First-principles data

| Formula | Symmetry | System | Functional | V/N [Å^3/atom] | observed |
|---|---|---|---|---|---|
| MnP-type NiSi | Pnma, No. 62 | -2% equibiaxial strain in (001) | LDA | 11.2 | unstrained NiSi (Pnma): volume = 12.15 Å³/atom (diffraction) |